Computed values

1. SrCaRuH₆ (space group F-43m, cubic): r2SCAN+D3(BJ) mean atomic volume 11.0 Å3/atom
2. chalcostibite CuSbS₂: GGA-PBEsol minimum optical phonon frequency ω_min at the Γ point (imaginary modes negative) 30.76 cm^-1, mean κ_lat (T = 300 K) 3.192 W/m-K, isotopically pure lattice thermal conductivity κ_pure at room temperature, averaged over x, y and z 3.204 W/m-K [expt.: thermal conductivity = 1.5 W/(m K) (300 K)]
3. HgCd₂S₂Se (space group R3m, rhombohedral), in the unit cell of HgMg₂S₂Se: HSE06 hybrid DFT calculated lowest direct band-gap energy E_dir 1.101 eV
4. Ca2Ti2SnSiO10 (space group C2), +2.25% biaxial strain in the (010) plane: rigid-ion Morse (force field) mean atomic volume 13.1 Å3/atom